{"compound": "TiMnTe₈", "space_group": "P422, No. 89", "method": "r2SCAN", "remark": "doubtful", "formation energy [eV/atom]": -0.3}
{"compound": "Zr₃AlN", "space_group": "Cmcm, No. 63", "system": "Ta incorporated on the Zr sublattice (14-fold site), 1 of 18 replaced", "method": "PBEsol", "density of states within about 0.4 eV of the Fermi level [states/eV per atom]": 0.608}
{"compound": "CaCuAl (100) surface", "space_group": "Pnma, No. 62", "system": "10.5-Å-thick slab", "method": "r²SCAN+D3(BJ)-ATM", "density of states within about 0.2 eV of the Fermi level [states/eV per atom]": 0.401}
{"compound": "Zr₅GaCdIn", "space_group": "Ima2, No. 46", "method": "PET-OMat-S (machine-learned potential)", "volume [Å³/atom]": 22}
{"compound": "Cs₂MoOBr₅ (100) surface", "space_group": "I4mm, No. 107", "system": "3.7-Å-thick slab", "method": "PBEsol", "net magnetic moment [μB/atom]": 0.1}
{"compound": "Sn₃Pt₂S₁₀", "space_group": "C2/m, No. 12", "method": "SevenNet-0+D3(BJ) (machine-learned potential)", "bulk modulus [GPa]": 29}
{"compound": "Rb₂AuBi", "space_group": "Cmcm, No. 63", "method": "r²SCAN+D3(BJ)-ATM", "remark": "doubtful", "mean electronic relative permittivity": 7.354, "long-wavelength refractive index (mean over directions)": 2.712}
{"compound": "In4Se3S", "system": "sheet", "method": "r2SCAN", "formation energy [eV/atom]": -0.7}
{"compound": "Y₂Co₃Ge", "space_group": "P6₃/mmc, No. 194", "system": "neutral vacancy on the Ge sublattice, 36-atom cell, chemical potentials of the pure elements", "method": "r²SCAN+rVV10", "remark": "doubtful: the cells may be in different spin or electronic states, so their differences needn't come from the stated change", "formation energy [eV]": 1.3}
{"compound": "Ti3NiPt3Bi4", "space_group": "Cm", "method": "SevenNet-0+D3(BJ) (machine-learned potential)", "shear modulus (Hill average) [GPa]": 19.25, "Young's modulus (Hill average) [GPa]": 54.57, "highest zone-centre vibration of the computed cell [cm⁻¹]": 245.9, "energy of mixing from Ti3Pt4Bi4 and Ti3Ni4Bi4 in the I-42m structure [meV/atom]": -8.399, "Poisson's ratio (Hill average)": 0.418, "longitudinal speed of sound in a polycrystal [km/s]": 3.471}
{"compound": "wurtzite ZnTe", "space_group": "P6₃mc, No. 186", "experiment": "volume = 27.59 Å³/atom (diffraction)", "method": "r2SCAN", "volume [Å³/atom]": 29}
{"compound": "Sc₆IrO₁₂", "space_group": "R3̄, No. 148", "system": "neutral vacancy on the Sc sublattice, 38-atom supercell", "method": "HSE12", "calculated widest gap near the Fermi level [eV]": 1.715, "calculated gap between filled and empty levels [eV]": 1.715, "net spin moment of the cell [μB]": 3, "largest spin moment on one atom [μB]": 1.084}
{"compound": "Hf₃Ti₂Se₉Te", "space_group": "P3m1, No. 156", "system": "neutral Te-on-Ti antisite (next to 6 Se), 45-atom cell, chemical potentials of the pure elements", "method": "r²SCAN+D3(BJ)", "formation energy [eV]": 3.9}
{"compound": "CaBe2Ge2-type SrPd₂Sb₂", "method": "r2SCAN", "volume [Å³/atom]": 23}
{"compound": "WMoS₂Se₂", "space_group": "P6̄m2, No. 187", "system": "vanadium incorporated on the W sublattice (next to 6 S), 1 of 6 replaced", "experiment": "WMoS2Se2 (alloy, P63/mmc): optical gap = 1.74 eV (nanostructure, UV-Vis absorbance)", "method": "MS-B86bl", "remark": "doubtful", "calculated widest gap near the Fermi level [eV]": 0.446}
{"compound": "IrAlF6", "space_group": "R-3", "system": "Rh substituting for Ir, 1 in 4", "method": "HSE06", "substitution energy [eV]": -1.2}